Calculated properties

According to DFT-LDA, orthorhombic NbMoC2 (Pmm2) (+0.5% biaxial strain parallel to (001)) has a density of states within about 0.2 eV of the Fermi level of 0.619 states/eV per atom, a mean Fermi velocity of 3.717 10⁵ m/s, an energy relative to the unstrained cell of 1.246 meV/atom and a mean in-plane stress, positive in tension of 3.588 GPa. According to DFT (r2SCAN), rhombohedral NaYbS2 (R-3m) (-1% [0001] uniaxial strain) has a lattice constant a of 3.900 Å, a lattice constant c of 19.57 Å, a density of 5.029 g/cm³, a mean distance to the nearest neighbour of 2.737 Å, a shortest distance from Na to its first shell of neighbours of 2.874 Å and a longest distance from Na to its first shell of neighbours of 2.874 Å. In the lab, unstrained NaYbS2 (R-3m) shows a = 3.904 Å (tabulated as the in-plane octahedron edge). At the DFT (PBEsol) level, trigonal Cu2InGaO4 (P-3m1) (+1.5% strain along the [0001] axis, no transverse cell relaxation) (remark: without LO-TO splitting) shows a top optical phonon of 691 cm-1. According to MACE-MPA-0 (machine-learned potential), monoclinic TaNbAl6 (C2) has a volume of 15.3 Å³/atom.